Computed values

We ran PET-MAD-S 1.6+D3(BJ) (machine-learned potential) on C7H3ClN2O2 (space group P-1) (at 1.5 GPa) and found that its cell volume per atom is 11.2 Å3/atom. In experiments on C7H3ClN2O2 (P-1) at ambient pressure, the volume is 12.91 Å³/atom (294 K, diffraction). When MgMnIrPt (space group F-43m) is calculated with MACE-MPA-0 (machine-learned potential) (remark: not the ground state; without LO-TO splitting), the highest-frequency Γ mode without LO–TO splitting is 328 cm^-1. When HgCd7S6Se2 (space group P3m1) is calculated with Stillinger-Weber (force field), the lowest optical phonon frequency at Γ (imaginary shown as negative) is 29.10 cm^-1. When CrAu4 (space group I4/m) (spins up-up-down) is calculated with AM05+SOC, the net spin moment is 0.24 μ_B/atom. We ran DFT-PBEsol on Cd5Pb3S7Te (space group Cm) and found that its hole effective mass (harmonic mean over directions) is 1.049 m_e and its 50th-percentile optical transition energy is 4.228 eV. We ran HSE12s on ReAu3Cu (space group C2/c) and found that its net spin moment is 0.55 μ_B/atom. We ran SOGGA11 on Ag7Zn3 (space group C2/m) and found that its average DOS within approximately ±0.2 eV of the Fermi level is 0.249 states/eV per atom. When Nb2CoNi2Si4 (space group P3m1) is calculated with DFT-PBEsol, the cell volume per atom is 14.3 Å3/atom. We ran vdW-DF-cx on lanthanum tantalate (space group I4_1/amd) (remark: doubtful) and found that its hole effective mass (harmonic mean over directions) is 1.587 m_e. We ran DFT-PBEsol on orthorhombic potassium aluminate and found that its lowest optical phonon frequency at Γ (imaginary shown as negative) is 10.28 cm^-1, its ε∞ (isotropic average) is 2.767 and its isotropically averaged refractive index n(λ → ∞) is 1.663. In experiments on KAlO2 (Pbca), the refractive index is 1.603 (at 589 nm). We ran MS2 on PbBiSe2F (space group P4/nmm) (on the lattice of BaBiSe2F) and found that its hole effective mass (harmonic mean over directions) is 0.198 m_e and its 50th-percentile optical transition energy is 2.025 eV. We ran DFT (r2SCAN) on Mo3GaC2 (space group P63/mmc) and found that its c33 is 353.8 GPa, its c44 is 121.2 GPa, its Voigt-Reuss-Hill Poisson ratio ν_VRH is 0.296, its aggregate compressional wave velocity VP is 6.665 km s⁻¹, its isotropic aggregate VS is 3.590 km s⁻¹ and its θD from the mean sound velocity is 515.9 K.